Calculated properties

Q: What does EAM (force field) give for CoNiCu6 (Cmmm, no. 65)?
A: The V/N is 12.1 A^3/atom.

Q: What does DFT (PBEsol) give for B11 TiAu (P4/nmm, no. 129)?
A: The V/N is 16.4 A^3/atom.
Experimentally, TiAu (Pm-3m) has a volume of 17.23 Å³/atom (diffraction).

Q: What does DFT (LDA) give for chalcopyrite AgGaS2?
A: The V/N is 20.5 A^3/atom.
In experiments on it, the volume is 21.15 Å³/atom (diffraction).

Q: What does DFT (r2SCAN) give for Ruddlesden-Popper Sr2TiO4 (I4/mmm)?
A: The V/N is 13.7 A^3/atom.
In experiments on it, the volume is 13.58 Å³/atom (diffraction).

Q: What does PET-MAD-S 1.6+D3(BJ) (machine-learned potential) give for BaSnF6 (Fm-3m) (-1.6% biaxial strain in the (111) plane)?
A: The V/N is 23.7 A^3/atom.

Task: estimate the MS-PBEl result for Cr3Ga (Pm-3n, no. 223).
Answer: V/N 11.7 A^3/atom
As measured, Cr3Ga (Pm-3n) has a volume of 12.58 Å³/atom (diffraction).

Q: What does DFT (PBEsol) give for Li2TlAsS4 (I-42m, no. 121) (+0.5% isotropic strain within the (100) plane)?
A: The V/N is 21.8 A^3/atom.

Q: What does DFT (PBEsol) give for MgYPd4SnPb (C2/m, no. 12) (P = 5 GPa)?
A: The V/N is 17.4 A^3/atom.

Task: estimate the r²SCAN+rVV10 result for ScGe3BiTe6 (R3m, no. 160).
Answer: V/N 29.7 A^3/atom

Task: estimate the DFT (PBEsol) result for NbMo4PtAl2 (Pm, no. 6).
Answer: V/N 15.3 A^3/atom

Q: What does SevenNet-0 (machine-learned potential) give for CrIr2 (Cmcm)?
A: The V/N is 13.7 A^3/atom.

Q: What does DFT (r2SCAN) give for Ti3Mo2Al (P4/mmm, no. 123) (P = 12 GPa)?
A: The V/N is 14.9 A^3/atom.

Task: estimate the DFT (LDA) result for NbMnRuGa (F-43m, no. 216).
Answer: V/N 13.4 A^3/atom

Task: estimate the SevenNet-l3i5 (machine-learned potential) result for C40 CrSi2 (P6222).
Answer: V/N 11.9 A^3/atom
As measured, it has a volume of 12.02 Å³/atom (diffraction).

Q: What does SevenNet-0+D3(BJ) (machine-learned potential) give for SrRhO6Br (P312, no. 149)?
A: The V/N is 14.1 A^3/atom.

Task: estimate the SevenNet-0 (machine-learned potential) result for beta1-Cu3Al (Fm-3m) (-1.5% biaxial strain in the (110) plane).
Answer: V/N 12.2 A^3/atom